We ran PBEsol on K2MoCl6 in Fm-3m (+1.5% biaxial strain in the (111) plane) and found that its V/N is 25.8 Å³/atom. Measurements on unstrained K2MoCl6 (Fm-3m) find a volume of 26.55 Å³/atom (diffraction).